W2AlGaS8 [Cm] | HSE12s | V/N: 19.1 Å³/atom
cubic strontium ferrate(IV) | PBEsol | V/N: 10.9 Å³/atom
monoclinic ordered Hf₀.₂₅Zr₀.₇₅Pb₂ [#8] | PET-OMAD-S (machine-learned potential) | V/N: 24.6 Å³/atom
rhombohedral Ca₃Al₂Se₆ [#146] | PBEsol | V/N: 27.7 Å³/atom
hexagonal-diamond germanium, -1.5% [11̄00] uniaxial strain | Tersoff (force field) | V/N: 22.4 Å³/atom; vs observed: unstrained Ge (Fd-3m): volume 22.63 Å³/atom (diffraction)
monoclinic IrSnS [#14] | r²SCAN | V/N: 18.9 Å³/atom
orthorhombic InAl₂BAs₄ [#38] | PBEsol | V/N: 21.6 Å³/atom
trigonal InGeSbS [#156] | rev-vdW-DF2 | V/N: 28.2 Å³/atom
ZrSn3S7Se [R3m] | PBEsol | V/N: 23.6 Å³/atom
orthorhombic RuAl₇ [#47] | r²SCAN | V/N: 15.1 Å³/atom
rhombohedral CaCuF₆ [#148], (0001) plane strained biaxially by +1.6% | PBEsol | V/N: 13.5 Å³/atom
cubic ordered Mg₀.₇₅Zn₀.₂₅O [#215] | PBEsol | V/N: 11.9 Å³/atom
monoclinic Al₂Cu₂S₂TeSe [#8] | r²SCAN | V/N: 19.6 Å³/atom
Mg2HgZnTeSe3 [Pmm2] | mBEEF | V/N: 27.9 Å³/atom
MoPd4 [R-3m], -0.75% biaxial strain in the (0001) plane | SevenNet-0 (machine-learned potential) | V/N: 15.3 Å³/atom
tetragonal Cu₅AuAs₂ [#139] | PBEsol | V/N: 23.7 Å³/atom
TaW2MoP4 [Pmm2] | optB88-vdW | V/N: 15.1 Å³/atom
tetragonal Ir₂RhNi [#119] | r2SCAN+rVV10 | V/N: 13.1 Å³/atom
Cu2Al2SeS3 [C2], +2% uniaxial strain along [010] | PET-OMAD-S (machine-learned potential) | V/N: 18.9 Å³/atom
scheelite-type zirconium germanate | PBEsol | V/N: 10.4 Å³/atom; vs observed: volume 10.41 Å³/atom (diffraction)
hexagonal Hf₄AlAsN₂ [#187] | HISS | V/N: 15.4 Å³/atom
beta-cristobalite silica [#122], +1% [110] uniaxial strain | r²SCAN | V/N: 15.2 Å³/atom; vs observed: unstrained SiO2 (P3221): volume 12.55 Å³/atom (diffraction)
orthorhombic InGaO₃ [#36], -0.75% [100] uniaxial strain | HSE06+D3(BJ) | V/N: 12.2 Å³/atom; vs observed: unstrained InGaO3 (P63/mmc): volume 11.42 Å³/atom (diffraction)
PdTe2 [P-3m1] | PBEsol | V/N: 23.9 Å³/atom; vs observed: volume 23.90 Å³/atom (113 K, diffraction)